DFT results

Q: What does PW91 give for Na2LiTe3 (space group Cmcm)?
A: The density of states within about 0.4 eV of the Fermi level is 0.355 states/eV per atom.

Q: What does DFT-PBE give for Pd3As (palladium arsenide) (space group I-4, No. 82) ((001)-plane biaxial strain: +2%, cell clamped out of plane)?
A: The density of states within about 0.4 eV of the Fermi level is 0.453 states/eV per atom.

Q: What does GFN1-xTB (tight binding) give for TaWMo2S8 (space group P-6m2)?
A: The density of states within about 0.4 eV of the Fermi level is 0.240 states/eV per atom, the shear modulus (Hill average) is 26.22 GPa, the Young's modulus (Hill average) is 68.39 GPa, the elastic constant C11 is 163.0 GPa, the elastic constant C12 is 44.47 GPa and the elastic constant C13 is 13.18 GPa.

Task: estimate the DFT-PBE result for cubic perovskite BaFeO3 (alternating spin-up and spin-down (111) planes).
Answer: density of states within about 0.4 eV of the Fermi level 0.307 states/eV per atom, largest spin moment on one atom 2.888 μB and energy relative to the ferromagnetic start 187.3 meV per Fe atom

Task: estimate the DFT-PBEsol result for MgNi2AgGe2 (magnesium nickel silver germanide) (space group Pmn2_1, No. 31).
Answer: density of states within about 0.4 eV of the Fermi level 0.392 states/eV per atom

Task: estimate the DFT-PBE result for Ta3Mo2CrN6 (tantalum molybdenum chromium nitride) (space group C2/m, No. 12).
Answer: density of states within about 0.4 eV of the Fermi level 0.389 states/eV per atom

Q: What does PW91 give for Ti6SeS5 (space group P-6m2, No. 187)?
A: The density of states within about 0.4 eV of the Fermi level is 0.569 states/eV per atom.

Q: What does DFT-PBEsol give for Zr6CB5 (space group C2/m, No. 12)?
A: The density of states within about 0.4 eV of the Fermi level is 0.486 states/eV per atom.

Q: What does DFT-PBEsol give for Zr2NbN3 (zirconium niobium nitride) (space group Cmcm, No. 63)?
A: The density of states within about 0.4 eV of the Fermi level is 0.404 states/eV per atom.

Q: What does DFT-PBEsol give for LiNbOH3 (space group P-1, No. 2)?
A: The density of states within about 0.4 eV of the Fermi level is 0.169 states/eV per atom.

Task: estimate the PBE+rVV10L result for Al4Ta3C6 (space group R-3m) (on the lattice of Al4Hf3C6).
Answer: density of states within about 0.4 eV of the Fermi level 0.221 states/eV per atom

Task: estimate the r²SCAN+D4 result for InBP2 (space group P3m1, No. 156).
Answer: density of states within about 0.4 eV of the Fermi level 0.364 states/eV per atom

Task: estimate the SCAN result for intermetallic MnFePtNi (space group Pmmm, No. 47) (+4.5% shear, axes [100] and [010]).
Answer: density of states within about 0.4 eV of the Fermi level 0.617 states/eV per atom and largest spin moment on one atom 3.652 μB

Task: estimate the DFT (LDA) result for Cu2NiO3 (copper nickel oxide) (space group P4_2/mmc, No. 131).
Answer: density of states within about 0.4 eV of the Fermi level 0.601 states/eV per atom, elastic constant C11 255.3 GPa, elastic constant C12 101.3 GPa, elastic constant C13 177.7 GPa, elastic constant C33 442.1 GPa and elastic constant C44 -8.17 GPa

Task: estimate the DFT-PBEsol result for intermetallic MgMn6Sn6 (space group P6/mmm, No. 191) (+1% isotropic strain within the (0001) plane).
Answer: density of states within about 0.4 eV of the Fermi level 0.611 states/eV per atom, spin polarisation near the Fermi level -30.70 %, largest spin moment on one atom 2.303 μB, energy relative to the unstrained cell 2.536 meV/atom and mean in-plane stress, positive in tension 2.554 GPa
In experiments on unstrained MgMn6Sn6 (P6/mmm), the ordered moment is 2.32 μB (powder, for Mn, 2 K, neutron diffraction).

Q: What does WC give for Al4HfZrC5 (aluminum hafnium zirconium carbide) (space group R3m, No. 160)?
A: The density of states within about 0.4 eV of the Fermi level is 0.154 states/eV per atom.